Simulation summary

Task: estimate the GW (G0W0 from r2SCAN) result for Hg2 Mg1 Te4 Zn1 (Pmm2, no. 25) (lattice fixed to that of CdHg2ZnTe4).
Answer: calculated minimum direct band gap 1.156 eV

Q: What does HISS give for Mg1 S1 (Pmmn, no. 59)?
A: The calculated minimum direct band gap is 4.978 eV.

Q: What does HSE06 hybrid DFT give for Au1 S2 Y1 (P2/m, no. 10)?
A: The calculated minimum direct band gap is 1.859 eV.

Q: What does HSE06 hybrid DFT give for In1 N2 Sc1 (P-4m2, no. 115)?
A: The calculated minimum direct band gap is 2.924 eV.

Q: What does B1WC give for O2 Sr1 Zn1 (Cmcm, no. 63)?
A: The calculated minimum direct band gap is 3.492 eV.
Experiment gives O2 Sr1 Zn1 (Pnma) a band gap of 3.95 eV (nanostructure, optical absorption edge).

Q: What does HISS+SOC give for Cl6 Fr2 K1 Tl3 (Amm2, no. 38)?
A: The calculated minimum direct band gap is 4.036 eV.

Q: What does HSE06 hybrid DFT give for I2 O2 Pb2 Sr1 (C2/m, no. 12) (+3% (001) biaxial strain)?
A: The calculated minimum direct band gap is 3.415 eV.

Q: What does DFT-LDA give for Al2 In1 N3 (Cmc21, no. 36)?
A: The calculated minimum direct band gap is 2.334 eV.

Task: estimate the TASK result for Lu1 O4 V1 (P2/c, no. 13).
Answer: calculated minimum direct band gap 2.591 eV
In the lab, Lu1 O4 V1 (I41/amd) shows a band gap of 3.87 eV (luminescence excitation spectra).

Task: estimate the HSE06 hybrid DFT result for CdAlPS (R3m).
Answer: calculated minimum direct band gap 2.812 eV

Q: What does LAK give for Mg1 O3 Zr1 (R-3c, no. 167)?
A: The calculated minimum direct band gap is 4.907 eV.

Q: What does DFT (PBEsol) give for K2 O4 Se1 (I4/mmm, no. 139) (remark: doubtful: the gap is so narrow that the bands may be crossed or inverted)?
A: The calculated minimum direct band gap is 1.094 eV.

Q: What does r2SCAN meta-GGA give for Na1 Rb1 Sb2 Zn2 (P-3m1, no. 164)?
A: The calculated minimum direct band gap is 1.001 eV.

Q: What does PBE0 give for Se1 Sr1 (P63/mmc, no. 194)?
A: The calculated minimum direct band gap is 4.129 eV.
In the lab, Se1 Sr1 (NaCl structure, Fm-3m) shows a smallest direct gap of 4.47 eV (2 K, at X).

Task: estimate the GW (G0W0 from r2SCAN) result for wurtzite BP (-2.4% strain applied along the [0001] axis).
Answer: calculated minimum direct band gap 3.589 eV
In experiments on BP (F-43m), the smallest direct gap is 4.25 eV (film, photo- and electroreflectance).

Task: estimate the evGW@r2SCAN result for Al3 Ga1 N2 P2 (Pm, no. 6) (+4.5% strain applied along the [001] axis).
Answer: calculated minimum direct band gap 2.020 eV

Q: What does DFT (PBEsol) give for Al1 In1 Sb2 (P-4m2, no. 115) (+1.6% (001) biaxial strain)?
A: The calculated minimum direct band gap is 0.340 eV.

Q: What does HSE12s+SOC give for Bi1 Ga2 P1 (I-42d, no. 122)?
A: The calculated minimum direct band gap is 0.236 eV.

Q: What does DSH give for Cl3F (Cmc21) (at 8 GPa)?
A: The calculated minimum direct band gap is 5.311 eV.

Q: What does evGW@r2SCAN give for Al3 As2 In1 P2 (Cmm2, no. 35) (lattice fixed to that of InAl3P2Sb2)?
A: The calculated minimum direct band gap is 1.849 eV.

Task: estimate the HSE06 hybrid DFT result for Br2 Cl4 Hf1 Rb2 (I4/m, no. 87).
Answer: calculated minimum direct band gap 4.972 eV

Task: estimate the evGW0@r2SCAN result for In2GaAlSb4 (Pmm2).
Answer: calculated minimum direct band gap 0.799 eV

Task: estimate the r2SCAN+rVV10 result for Ge2 Se1 Te1 (R3m, no. 160) (+1.5% strain applied along the [1-100] axis).
Answer: calculated minimum direct band gap 1.208 eV

Q: What does DD-RSH-CAM give for kesterite Cu2CdGeS4?
A: The calculated minimum direct band gap is 2.024 eV.
When Cu2CdGeS4 (orthorhombic wurtzite-like, Pmn21) is measured, the band gap is 2.05 eV (quoted from earlier experiment).